DFT results

| formula | symmetry | case | functional | remark | result | measured |
|---|---|---|---|---|---|---|
| Fe3Ge | Pm-3m | +1.6% biaxial strain in the (001) plane, other dimensions held | HSE06 hybrid DFT | without LO-TO splitting | top optical phonon 279 cm⁻¹ | - |
| ZnAu2Al intermetallic | P4/mmm | - | DFT-LDA | - | energy of formation -0.30 eV per atom | - |
| Cs2PdF6 | Fm-3m | - | DFT (PBEsol) | - | bulk modulus 17 GPa | - |
| hafnium silicide (HfSi2) | P6422 | - | PET-OMAD-S (machine-learned potential) | - | volume 15.8 Å³ per atom | HfSi2 (Cmcm): volume 16.23 Å³/atom (diffraction) |
| ordered In0.2Ga0.4Al0.4P | Imm2 | - | PET-MAD-S 1.6 (machine-learned potential) | - | energy of formation -0.56 eV per atom | - |
| SrAlGaB2O7 | R3 | +3% biaxial strain parallel to (0001) | optB88-vdW | - | energy relative to the unstrained cell 14.70 meV/atom; mean in-plane stress, positive in tension 5.320 GPa | - |
| tin lead arsenide (Sn5PbAs6) | Cm | - | BEEF-vdW | - | energy of formation -0.01 eV per atom | - |
| lead sulfide (PbS) | R3m | - | r2SCAN meta-GGA | - | theoretical smallest direct gap 2.115 eV | PbS (rocksalt, Fm-3m): smallest direct gap 0.41 eV (300 K, direct) |
| Sc3Cu2In intermetallic | P4/mmm | - | DFT (PBEsol) | - | density of states within about 0.4 eV of the Fermi level 0.857 states/eV per atom; highest zone-centre vibration of the computed cell 240.6 cm⁻¹ | - |
| ordered In0.6Al0.4As0.2Sb0.8 | R3m | -1% biaxial strain parallel to (0001) | BEEF-vdW | without LO-TO splitting | top optical phonon 335 cm⁻¹ | - |
| aluminum zirconium oxide (Al2ZrO5) | Cmcm | +1% biaxial strain parallel to (001) | HSE06 hybrid DFT | - | theoretical smallest direct gap 6.598 eV | - |
| ZrWV4 intermetallic | F-43m | - | r2SCAN meta-GGA | - | density 8.734 g/cm³; mean distance to the nearest neighbour 2.666 Å; lattice constant a 7.141 Å; mean distance from the Zr site to its 16 nearest neighbours 2.993 Å | - |